Computed values

- Pb₃P₄ (space group #215): PBEsol+D3 (remark: doubtful: this method may have relaxed the cell to another structure than the given one) atomic volume 23.7 Å^3/atom
- Sr2MgPd4Sb3 (space group P-4m2), +2.4% biaxial strain in the (100) plane: DFT-r2SCAN atomic volume 23.5 Å^3/atom
- PtSn₂S₆ (space group #164): rev-vdW-DF2 atomic volume 21.4 Å^3/atom
- C₄H₆N₄O₃S₂ (space group #2): HSE06+D3(BJ) atomic volume 10.7 Å^3/atom [observed: volume = 10.81 Å³/atom (100 K, diffraction)]